Bulk modulus, by material and method

UAsSe (P4/nmm). Calculations give 77.51 GPa with PET-OMat-S (machine-learned potential), 82.7 GPa with DFT (r2SCAN), 97.97 GPa with DFT-PBEsol and 82.28 GPa with MACE-MPA-0 (machine-learned potential). In the lab it is 99 GPa.

CsCl-type TiCo. Calculations give 179.6 GPa with DFT-PBEsol, 165 GPa with r²SCAN+rVV10, 160.6 GPa with DFT (r2SCAN), 171 GPa with optB86b-vdW, 212 GPa with DFT (LDA), 164.3 GPa with DFT-PBE, 171 GPa with rev-vdW-DF2 and 150 GPa with PBE0. Measurements give 154 GPa.

zircon-type CaCrO4. Calculations give 77.64 GPa with DFT-PBEsol, 85 GPa with r²SCAN+rVV10, 80 GPa with DFT (r2SCAN), 75.02 GPa with PET-OMAD-S (machine-learned potential), 80 GPa with r²SCAN+U and 72.9 GPa with hybrid DFT (HSE06). Experiment gives 103.7 GPa (powder, energy-dispersive X-ray diffraction in a diamond anvil cell).

rock-salt CsF (Fm-3m). Calculations give 26.8 GPa with RPA, on the r²SCAN structure, 34.1 GPa with DFT (LDA), 22.3 GPa with PBE0, 25.98 GPa with DFT-PBEsol, 26 GPa with DFT (r2SCAN), 26.6 GPa with r²SCAN+D4, 20.2 GPa with PET-OMAD, Reuss's bound at 300 K, on a structure that the potential relaxed and DFT didn't and 26.4 GPa with HSEsol. In the lab it is 25 GPa (295 K, average of room-temperature measurements in Landolt-Börnstein) and 23.5 GPa (NaCl structure, 298 K, adiabatic).

In2Se3 (C2/m). Calculations give 42.9 GPa with r²SCAN+rVV10. In the lab it is 41.7 GPa (beta' (monoclinic, layered), powder, synchrotron XRD in diamond anvil cell).

willemite-type Zn2GeO4. Calculations give 122 GPa with DFT (r2SCAN) and 123 GPa with r²SCAN+rVV10. In the lab it is 117.8 GPa (powder, 295 K, synchrotron X-ray diffraction in a diamond anvil cell).

dolomite (CaMg(CO3)2). Calculations give 96.51 GPa with DFT-PBEsol, 86.1 GPa with revPBE+D3, Reuss's bound, as under hydrostatic pressure, 108 GPa with DFT (LDA), 94.9 GPa with PBE0, 98.3 GPa with r²SCAN+rVV10, Reuss's bound, as under hydrostatic pressure, 99 GPa with DFT (r2SCAN), 96.4 GPa with HSE06+D3, Reuss's bound, as under hydrostatic pressure and 94.7 GPa with hybrid DFT (HSE06). Experiment gives 94.9 GPa (dolomite) and 94.1 GPa (dolomite, single crystal, high-pressure single-crystal X-ray diffraction).

Sm2O3 (Ia-3). Calculations give 141 GPa with DFT-PBEsol and 141 GPa with DFT (r2SCAN). In the lab it is 149 GPa (powder, equation of state).

rock-salt ZnS (Fm-3m). Calculations give 95.51 GPa with hybrid DFT (HSE06), 86.79 GPa with DFT-PBE, 109.7 GPa with DFT (LDA), 88.21 GPa with optB88-vdW, 98 GPa with DFT (r2SCAN), 87.94 GPa with PET-OMAD-S (machine-learned potential), 99.97 GPa with DFT-PBEsol and 88.22 GPa with SevenNet-l3i5 (machine-learned potential). In the lab it is 103.6 GPa (6-coordinate, high-pressure phase) and 85 GPa (high-pressure phase, extrapolated to zero pressure, diamond-anvil powder XRD).

6H-SrMnO3 (P63/mmc). Calculations give 156 GPa with r²SCAN+U. Measurements give 143.7 GPa (6-layer polytype, powder, synchrotron XRD in diamond anvil cell).

NaSi6 (Cmcm). Calculations give 82 GPa with DFT (r2SCAN). In the lab it is 87 GPa (powder, synchrotron X-ray diffraction in a diamond anvil cell).

Fe2AlB2 MAB phase. Calculations give 231 GPa with DFT (r2SCAN) and 216 GPa with DFT-PBEsol. In the lab it is 162.4 GPa (298 K, mechanical resonance).